Computed values

At the SevenNet-0 (machine-learned potential) level, BaSe (space group P63/mmc) shows a volume of 37.7 A^3/atom. When BaSe (Fm-3m) is measured, the volume is 35.94 Å³/atom (diffraction). According to r2SCAN, AsPTa (space group P2/c) (uniaxial strain ε = -0.8% along [010]) has an E<sub>strain</sub> of 0.894 meV per atom and a longitudinal stress in uniaxial tension (+) or compression (−) of -2.032 GPa. At the HSE06 level, B20 AlPt (space group P2<sub>1</sub>3) (uniaxial strain ε = +0.5% along [110]) shows a N(E) within ~0.2 eV of E<sub>F</sub> of 0.155 states/eV per atom, an E<sub>strain</sub> of 0.241 meV per atom and a longitudinal stress in uniaxial tension (+) or compression (−) of 1.101 GPa. At the PET-OMat-S (machine-learned potential) level, MgPbSSe (space group R3m) (uniaxial strain ε = +2.4% along [0001]) shows a volume of 24.1 A^3/atom. At the PET-OMat-S (machine-learned potential) level, Co<sub>2</sub>Ni<sub>2</sub>PdPt<sub>5</sub> (space group P2/m) (uniaxially strained by +2% along [100], zero transverse strain) shows an E<sub>strain</sub> of 5.205 meV per atom and a longitudinal stress in uniaxial tension (+) or compression (−) of 5.859 GPa. At the r2SCAN level, W3Au (space group Pm-3n) (-0.8% uniaxial strain along [111]) shows a cell parameter a of 5.041 Å, a mass density of 19.40 g/cm3, an average nearest-neighbor distance ⟨d<sub>NN</sub>⟩ of 2.595 Å, a shortest bond length from Au to its first coordination sphere of 2.818 Å, a maximum distance from Au to its first-shell neighbors of 2.818 Å and a strain averaged over the two transverse directions of 0.369 %. According to PBEsol, AlCoMnRh (space group F-43m) has a N(E) within ~0.2 eV of E<sub>F</sub> of 0.477 states/eV per atom, an average Fermi velocity of 1.736 10⁵ m/s, a spin polarisation of the electronic states near the Fermi level of 85.15 %, a shear modulus (VRH average) of 105.2 GPa, a polycrystalline Young's modulus (Hill) of 270.6 GPa and an elastic tensor component C<sub>11</sub> of 302.1 GPa. According to r2SCAN, C<sub>4</sub>MoNb<sub>2</sub>Ta (space group Cm) has a shortest bond length from Nb to its first coordination sphere of 2.187 Å and a maximum distance from Nb to its first-shell neighbors of 2.308 Å.